Calculated properties

intermetallic Ru3NiAl4 (No. 47) was studied in PBEsol, where its DOS within ~0.2 eV of EF equals 0.541 states/eV per atom.
Within LDA+SOC, TaSi2 (Cmcm) (on the lattice of HfSi2) is found to have a DOS within ~0.2 eV of EF of 0.453 states/eV per atom.
intermetallic Ru3Ir (No. 25) was studied in HISS, where its DOS within ~0.2 eV of EF equals 0.666 states/eV per atom and its average electron speed at the Fermi level equals 6.807 10⁵ m/s.
Within LDA+SOC, calcium lutetium sulfide (CaLuS2) (No. 123) is found to have a DOS within ~0.2 eV of EF of 0.266 states/eV per atom and an average electron speed at the Fermi level of 8.324 10⁵ m/s.
Within r²SCAN+rVV10, Y2RuNiZn (Imm2) (+2% biaxial strain in the (001) plane, other dimensions held) is found to have a DOS within ~0.2 eV of EF of 0.649 states/eV per atom, an elastic strain energy of 10.44 meV/atom and a mean biaxial stress (tension positive) of 4.162 GPa.
intermetallic V2MoCr (No. 225) was studied in BLYP, where its DOS within ~0.2 eV of EF equals 0.853 states/eV per atom and its average electron speed at the Fermi level equals 5.146 10⁵ m/s.
intermetallic LiCaRuGa3 (No. 160) (-1.5% biaxial strain in the (0001) plane) was studied in HSE06, where its DOS within ~0.2 eV of EF equals 0.439 states/eV per atom, its elastic strain energy equals 3.600 meV/atom and its mean biaxial stress (tension positive) equals -2.312 GPa.
Within HSE06, Co2ZnGe2 (P-3m1) is found to have a DOS within ~0.2 eV of EF of 0.398 states/eV per atom, an isotropic shear modulus μ (Hill approximation) of 66.62 GPa, a Hill-averaged Young's modulus of 175.8 GPa, a C11 of 247.2 GPa, a C12 of 98.70 GPa and a C13 of 107.2 GPa.
ordered In0.25Ga0.75P0.5Sb0.5 (No. 156) (+3% biaxial strain in the (0001) plane, other dimensions held) was studied in HSE06, where its DOS within ~0.2 eV of EF equals 0.025 states/eV per atom, its elastic strain energy equals 21.02 meV/atom and its mean biaxial stress (tension positive) equals 4.042 GPa.
Within PBEsol, ZrAs (R3m) is found to have a DOS within ~0.2 eV of EF of 0.266 states/eV per atom, an average electron speed at the Fermi level of 3.245 10⁵ m/s, a Drude ħω_p (rms average over x, y and z) of 1.819 eV, an in-plane Drude plasma frequency of 1.946 eV, a free-carrier plasma energy in the c direction of 1.534 eV and a directionally averaged resistivity–mean free path product of 50.04 10⁻¹⁶ Ω m².
Heusler TiCu2In (Fm-3m) was studied in r²SCAN, where its DOS within ~0.2 eV of EF equals 0.457 states/eV per atom, its average electron speed at the Fermi level equals 4.695 10⁵ m/s, its Drude ħω_p (rms average over x, y and z) equals 4.484 eV and its directionally averaged resistivity–mean free path product equals 12.34 10⁻¹⁶ Ω m².
Within MS-PBEl, ZrSn6 (Fm-3m) (remark: doubtful: the k-mesh, or the interpolation on it, may be too coarse) is found to have a DOS within ~0.2 eV of EF of 0.668 states/eV per atom.
Within WC, AgTeF6 (No. 225) (+2.4% biaxial strain in the (111) plane) is found to have a DOS within ~0.2 eV of EF of 0.174 states/eV per atom.
BaLaZn2Ga2 (P-3m1) was studied in LAK, where its DOS within ~0.2 eV of EF equals 0.391 states/eV per atom.
Fe3Si (Fm-3m) was studied in HSE06, where its DOS within ~0.2 eV of EF equals 0.665 states/eV per atom, its spin polarisation near the Fermi level equals -66.03 % and its largest on-site spin moment equals 2.985 μ_B. In experiments on it, the ordered moment is 2.4 μB (for Fe).
Within AM05, intermetallic LaLuZrGa2 (No. 119) (at 8 GPa) is found to have a DOS within ~0.2 eV of EF of 0.959 states/eV per atom.
Au5Ag (P-62m) (+2.25% shear strain between [0001] and [11-20]) was studied in r²SCAN, where its DOS within ~0.2 eV of EF equals 0.268 states/eV per atom, its elastic strain energy equals 0.562 meV/atom and its tangential stress equals 0.442 GPa.
hafnium palladium nickel germanide (HfPdNi2Ge2) (No. 99) (+3% biaxial strain in the (001) plane, other dimensions held) was studied in PBEsol, where its DOS within ~0.2 eV of EF equals 1.025 states/eV per atom, its Drude ħω_p (rms average over x, y and z) equals 3.498 eV, its in-plane Drude plasma frequency equals 3.830 eV, its directionally averaged resistivity–mean free path product equals 11.21 10⁻¹⁶ Ω m², its ρλ figure of merit for basal-plane transport equals 9.723 10⁻¹⁶ Ω m² and its ρλ product along [001] equals 16.14 10⁻¹⁶ Ω m².
Within LDA+SOC, manganese zinc selenide (MnZnSe2) (No. 166) (remark: not the ground state) is found to have a DOS within ~0.2 eV of EF of 0.649 states/eV per atom, a largest on-site spin moment of 3.937 μ_B and a maximum absolute local orbital moment of 0.029 μ_B.
Within optB88-vdW, intermetallic NbRuMo4 (No. 35) is found to have a DOS within ~0.2 eV of EF of 1.023 states/eV per atom.
titanium rhodium boride (Ti2Rh6B) (No. 225) was studied in r²SCAN+D3(BJ), where its DOS within ~0.2 eV of EF equals 0.550 states/eV per atom.
HfZrAu2 (P4mm) was studied in LDA, where its DOS within ~0.2 eV of EF equals 0.475 states/eV per atom and its average electron speed at the Fermi level equals 5.194 10⁵ m/s.
Y3InO (Pm-3m) was studied in r²SCAN, where its DOS within ~0.2 eV of EF equals 0.588 states/eV per atom, its Drude ħω_p (rms average over x, y and z) equals 3.844 eV and its directionally averaged resistivity–mean free path product equals 15.57 10⁻¹⁶ Ω m².
intermetallic PdPt2Bi2 (No. 166) (-2% biaxial strain in the (0001) plane) was studied in r²SCAN, where its DOS within ~0.2 eV of EF equals 0.414 states/eV per atom, its elastic strain energy equals 8.747 meV/atom and its mean biaxial stress (tension positive) equals -3.103 GPa.